Crystal & Space group & Case & Functional & Remark & Result & experiment \\
\hline
ZrSnI$_{6}$ & R-3 & - & DFT-PBEsol & - & volume per atom 38.6 Å³/atom & - \\
BiZnI & Cmcm & - & HSE06+D3(BJ) & without LO-TO splitting & ω$_{max}$(Γ) 203 1/cm & - \\
Tl$_{2}$HfBr$_{6}$ (thallium hafnium bromide) & C2/m & - & DFT-PBEsol & - & volume per atom 31.5 Å³/atom & - \\
Al$_{6}$CdZn$_{2}$W$_{3}$ & Fmmm & - & HSE12s & - & calculated VBM–CBM gap 0.00 eV & - \\
Li$_{2}$Sr$_{2}$SSeF$_{2}$ & P4mm & - & DFT-r2SCAN & - & E$_{form}$ -2.76 eV atom⁻¹ & - \\
ZnIn$_{2}$Se$_{4}$ (zinc indium selenide) & P-42m & -1% biaxial strain parallel to (001) & evGW0@PBEsol & - & calculated E$_{g}$ (direct) 1.829 eV & unstrained ZnIn2Se4 (alloy, I-42m): smallest direct gap 1.82 eV \\
Co$_{4}$TiSc & F-43m & cell parameters taken from ScHfCo$_{4}$ & WC & - & DOS near E$_{F}$ (about ±0.2 eV) 1.347 states/eV per atom; spin polarisation of the electronic states near the Fermi level -31.77 %; largest on-site spin moment 0.772 μB & - \\
AgInTe2 & I-42d & +1.5% uniaxial strain along [110] & PET-MAD-S 1.6 (machine-learned potential) & - & energy relative to the unstrained structure 0.950 meV atom⁻¹; axial stress under uniaxial loading (tensile positive) 0.603 GPa & - \\